Calculated properties

Within MACE-MPA-0 (machine-learned potential), CdZnSSe (Pmm2) (remark: without LO-TO splitting) is found to have an ω_max(Γ) of 251 cm⁻¹.
Within DFT (PBEsol), BiNbO₄ (Cmmm) (remark: without LO-TO splitting) is found to have an ω_max(Γ) of 733 cm⁻¹. As measured, BiNbO4 (Pnna) has a highest zone-centre phonon of 894 cm⁻¹ (powder, Raman scattering at room temperature).
Within DFT (PBEsol), Ga₂AlAs₂Sb (Imm2) (uniaxial [100] strain of -2.25%, laterally clamped) (remark: without LO-TO splitting) is found to have an ω_max(Γ) of 366 cm⁻¹.
CuO (P4₂/mmc) (under uniaxial strain of -2% in the [110] direction) was studied in AM05 (remark: without LO-TO splitting), where its ω_max(Γ) equals 547 cm⁻¹. As measured, unstrained CuO (monoclinic (tenorite), C2/c) has a highest zone-centre phonon of 625 cm⁻¹ (powder, 300 K, Raman spectroscopy).